Calculated properties

| formula | symmetry | method | bulk modulus [GPa] | lab value |
|---|---|---|---|---|
| Y2MnRh3Ge4 | P-4m2 | r²SCAN | 132 | - |
| Ru₂ZrSn | P4/mmm | r²SCAN | 204 | - |
| Mo₃B | Cmcm | r²SCAN | 287 | - |
| Th(C₂O₄)₂·2H₂O | C2/c | r²SCAN+rVV10 | 43 | - |
| Mo5SiB2 | I4/mcm | r²SCAN | 285 | bulk modulus 277 GPa (single crystal, isotropic average of single-crystal elastic constants) |
| SrMg4Ge2 | P42/mnm | r²SCAN | 49 | - |
| HfPtGa₂ | Cmcm | r²SCAN | 161 | - |
| Ba₇Br₂Cl₁₂ | P-6 | r²SCAN+rVV10 | 35 | - |
| tetragonal TlInTe2 | I4/mcm | r²SCAN+rVV10 | 27 | bulk modulus 19.4 GPa (tetragonal TlSe-type (B37), powder, high-pressure synchrotron XRD) |
| 4H(a)-TaSe₂ | - | r²SCAN+rVV10 | 47 | TaSe2 (phase not stated): bulk modulus 44 GPa |
| CrP₃O₉ | P-6c2 | r²SCAN+U | 61 | - |
| ZrCo₅Si₃ | P6₃/m | r²SCAN | 211 | - |
| Ti₂NbPd | P4/mmm | r²SCAN | 153 | - |
| Ba₂NH | R-3m | r²SCAN | 35 | - |
| TaAgZn₂ | P4/mmm | r²SCAN | 137 | - |
| YbZn₁₃ | Fm-3c | r²SCAN | 90 | - |